Calculated properties

Formula & Symmetry & Case & Theory & Remark & Result & experimental value \\
\hline
trigonal GaAl2As2Bi & P3m1 & at the lattice parameters of GaAl2As2Sb & DFT (r2SCAN) & - & near-Fermi-level density of states (DOS, window half-width ≈ 0.2 eV) 0.029 states/eV per atom; GH 36.26 GPa; Young's modulus E in the Hill approximation 92.59 GPa; C11 122.3 GPa; C12 44.46 GPa; C13 37.19 GPa & - \\
RuCrCN & R3m & at 5 GPa & DFT (PBE) & - & near-Fermi-level density of states (DOS, window half-width ≈ 0.2 eV) 0.775 states/eV per atom; average Fermi velocity 1.720 10⁵ m/s; degree of spin polarisation around EF 48.71 %; maximum site-projected spin moment 1.926 μB & - \\
Li3BiS3 & R3c & at 10 GPa & DFT (PBEsol) & - & ΔV/V -20.16 % & - \\
chalcopyrite AgAlTe2 & - & at the lattice parameters of AgGaTe2 & PBEsol+D3 & - & calculated Eg (direct) 1.223 eV & unstrained AgAlTe2 (chalcopyrite, I-42d): band gap = 2.2 eV \\
rock-salt InN & - & (001) in-plane biaxial strain of +0.8% & GFN1-xTB (tight binding) & without LO-TO splitting & highest-frequency Γ mode without LO–TO splitting 267 1/cm & InN (F-43m): highest zone-centre phonon = 457 cm⁻¹ (film, Raman scattering) \\
trigonal MgZn2S3 & P3m1 & - & DFT (r2SCAN) & - & bulk modulus 71 GPa & - \\
triclinic ZrGeSi2N4O2 & P1 & - & MACE-MPA-0 (machine-learned potential) & - & volume per atom 14 Å³/atom & - \\
orthorhombic Mg3SSeTe & Imm2 & - & DFT (PBEsol) & - & average electron effective mass 0.21 m₀ & - \\